Calculated properties

ZnCsBr3 (P6_3/mmc) by PBEsol (remark: without LO-TO splitting) → top zone-centre optical mode 199 cm⁻¹
silver selenide (Ag2Se) (I4/mmm) by PBE+D3(BJ) (remark: without LO-TO splitting) → top zone-centre optical mode 88 cm⁻¹
TaScMg2O6 (Pmm2) by MACE-MPA-0 (machine-learned potential) (remark: without LO-TO splitting) → top zone-centre optical mode 826 cm⁻¹
rock-salt TaC (Fm-3m), +3% uniaxial strain along [001], other dimensions held by PET-MAD-S 1.6 (machine-learned potential) (remark: without LO-TO splitting) → top zone-centre optical mode 514 cm⁻¹
tin carbide (SnC) (P6_3mc) by PBE (remark: without LO-TO splitting) → top zone-centre optical mode 631 cm⁻¹
tetragonal molybdenum disilicide, +0.75% biaxial strain in the (110) plane by PBE (remark: without LO-TO splitting) → top zone-centre optical mode 414 cm⁻¹; vs experimental value: unstrained MoSi2 (I4/mmm): highest zone-centre phonon = 440 cm⁻¹ (Raman scattering)
zirconium silicate (ZrSiO4) (Cmmm), at 3 GPa by rigid-ion Morse (force field) (remark: without LO-TO splitting) → top zone-centre optical mode 994 cm⁻¹; vs experimental value: ZrSiO4 (zircon, tetragonal, I41/amd) at ambient pressure: highest zone-centre phonon = 1008 cm⁻¹ (Raman spectroscopy)
Al3AsSb2 (P3m1), +3% biaxial strain in the (11-20) plane, other dimensions held by PET-MAD-S 1.6+D3(BJ) (machine-learned potential) (remark: without LO-TO splitting) → top zone-centre optical mode 337 cm⁻¹
Ir3LaGe2 (P6/mmm), -1.5% uniaxial strain along [1-100] by r2SCAN (remark: without LO-TO splitting) → top zone-centre optical mode 268 cm⁻¹
lead selenide (PbSe), 2D slab, -1% uniaxial strain in its plane, at right angles to a shortest lattice vector by GFN1-xTB (tight binding) (remark: without LO-TO splitting) → top zone-centre optical mode 199 cm⁻¹
marcasite-type ruthenium diarsenide, +3% biaxial strain in the (001) plane, other dimensions held by SevenNet-l3i5+D3(BJ) (machine-learned potential) (remark: without LO-TO splitting) → top zone-centre optical mode 268 cm⁻¹
InPS4 (I-4), +1% uniaxial strain along [100] by PBE (remark: without LO-TO splitting) → top zone-centre optical mode 526 cm⁻¹
wurtzite zinc selenide (P6_3mc) by PBEsol (remark: without LO-TO splitting) → top zone-centre optical mode 212 cm⁻¹; vs experimental value: ZnSe (zincblende, F-43m): highest zone-centre phonon = 207 cm⁻¹ (Raman scattering)
GaAl2InO6 (R3), +3% biaxial strain in the (0001) plane, other dimensions held by PBE (remark: without LO-TO splitting) → top zone-centre optical mode 614 cm⁻¹
AlInSb2 (I-42d), +1% biaxial strain in the (001) plane by PBEsol (remark: without LO-TO splitting) → top zone-centre optical mode 304 cm⁻¹
Mo4NbTaP6 (Cm) by PET-OMAD-S (machine-learned potential) (remark: without LO-TO splitting) → top zone-centre optical mode 409 cm⁻¹
gamma-vanadium dihydride (Fm-3m) by PBEsol (remark: without LO-TO splitting) → top zone-centre optical mode 1387 cm⁻¹
KSbS2 (R-3m) by PBE (remark: without LO-TO splitting) → top zone-centre optical mode 247 cm⁻¹
BaAu2Se2 (I4/mmm) by LDA (remark: without LO-TO splitting) → top zone-centre optical mode 164 cm⁻¹
Sn3C2Si (Cm) by PET-OMat-S (machine-learned potential) (remark: without LO-TO splitting) → top zone-centre optical mode 911 cm⁻¹
HfZr3 (Pm-3m) by PBE (remark: without LO-TO splitting) → top zone-centre optical mode 169 cm⁻¹
Al2AsBi (P3m1) by LDA+SOC (remark: without LO-TO splitting) → top zone-centre optical mode 345 cm⁻¹
Pb2SSe (Pmm2) by PET-OMAD-S (machine-learned potential) (remark: doubtful; without LO-TO splitting) → top zone-centre optical mode 89 cm⁻¹
Al4P2AsSb (Pmm2), +2% uniaxial strain along [010] by GFN1-xTB (tight binding) (remark: without LO-TO splitting) → top zone-centre optical mode 397 cm⁻¹